Calculated properties

Crystal & Space group & Method & V/N [Å^3/atom] & experiment \\
\hline
AgSbF$_4$ & P4/mmm, no. 123 & PBEsol+D3(BJ) & 14.1 & - \\
ordered In$_{0.2}$Ga$_{0.2}$Al$_{0.6}$Sb & Cm, no. 8 & r2SCAN meta-GGA & 30.4 & - \\
Ta$_2$NbSi$_2$ & P4/mbm, no. 127 & r2SCAN meta-GGA & 15.7 & - \\
EuZnIn & Imm2 & GGA-PBEsol & 23.8 & - \\
ScTeI & P3m1 & PET-OMAD-S+D3(BJ) (machine-learned potential) & 29.1 & - \\
ordered LaCuAl$_{1.5}$Ga$_{1.5}$ & C2, no. 5 & HSE06 hybrid DFT & 19.4 & - \\
Ca2MnBr6 & C2/m & rVV10 & 30.4 & - \\
NbMo$_6$ & R$\bar{3}$, no. 148 & GGA-PBEsol & 15.6 & - \\
Sr2PdAuIn4 & Amm2 & r2SCAN meta-GGA & 25.3 & - \\
wurtzite cadmium telluride & P6$_3$mc, no. 186 & GGA-PBEsol & 34.2 & CdTe (F-43m): volume = 34.01 Å³/atom (diffraction) \\
Cs$_2$PtTe$_2$ & C2/m, no. 12 & HSE06 hybrid DFT & 38.8 & - \\
La$_6$CuAuAl$_6$Si$_4$ & P$\bar{6}$2m, no. 189 & GGA-PBEsol & 21.7 & - \\